rhombohedral GeS (germanium monosulfide) in R3m, rhombohedral by GW (G0W0 from PBE) (remark: doubtful: the step to a band edge, which was taken from another method's bands, may not hold here) -> calculated band gap E_g 0.20 eV [expt.: GeS (orthorhombic, Pnma): band gap 1.74 eV (4.2 K)]
orthorhombic Ga₂InN₃ in C222, orthorhombic by PET-OMat-S+D3(BJ) (machine-learned potential) (remark: without LO-TO splitting) -> top zone-centre optical mode 641 cm-1
orthorhombic OsSb₂ (osmium diantimonide) in Pnnm, orthorhombic, -2% uniaxial strain along [100] by PET-OMat-S (machine-learned potential) -> lowest Γ-point phonon frequency excluding acoustic modes (imaginary reported as negative) 88.52 cm-1
cubic W₂Ni in Fm3̄m, cubic by PBEsol -> electronic density of states near the Fermi level (within about 0.2 eV) 1.228 states/eV per atom, Fermi velocity averaged over the Fermi surface 3.911 10⁵ m/s
tetragonal ZnMn₆GeC₂ in P4/mmm, tetragonal by LDA -> bulk modulus B_0 253 GPa
3C-aluminum nitride by PBE+D3 -> average volume per atom 10.5 Å^3/atom [expt.: AlN (P63mc): volume 10.43 Å³/atom (diffraction)]
orthorhombic CaMgSi (calcium magnesium silicide) in Pnma, orthorhombic, +1.6% uniaxial strain along [001] by PBE -> strain energy 1.276 meV atom⁻¹, uniaxial normal stress (compression negative) 1.102 GPa
cubic CuPbK₂Cl₆ in Fm3̄m, cubic by revPBE (remark: doubtful) -> electronic density of states near the Fermi level (within about 0.2 eV) 0.239 states/eV per atom
B1 chromium mononitride by PBEsol (remark: not the ground state) -> Debye temperature from elastic constants 618.4 K
tetragonal Y₂GaInN₄ in P4̄2m, tetragonal by SevenNet-l3i5+D3(BJ) (machine-learned potential) (remark: without LO-TO splitting) -> top zone-centre optical mode 607 cm-1
α2-GaTi₃, -0.75% uniaxial strain along [11-20] by PBEsol -> calculated band gap E_g 0.00 eV
BaSrZrSnO6 in F-43m, +3% uniaxial strain along [001] by PET-OMat-S (machine-learned potential) -> strain energy 8.600 meV atom⁻¹, uniaxial normal stress (compression negative) 6.070 GPa